{"compound": "Hf2N2S", "space_group": "P-3m1", "system": "uniaxially strained by +2.25% along [0001]", "method": "vdW-DF-cx", "cell volume per atom [Å3/atom]": 14.3}
{"compound": "orthorhombic V2O5", "space_group": "Pmmn", "system": "(100) plane strained biaxially by +1.5%", "experiment": "unstrained V2O5 (Pmmn): volume 12.80 Å³/atom (292 K, diffraction)", "method": "r2SCAN", "cell volume per atom [Å3/atom]": 13.0}
{"compound": "Ti2PdAg", "space_group": "P4/mmm", "method": "PBEsol", "cell volume per atom [Å3/atom]": 15.6}
{"compound": "WAlC2", "space_group": "P3m1", "method": "PBEsol", "cell volume per atom [Å3/atom]": 12.5}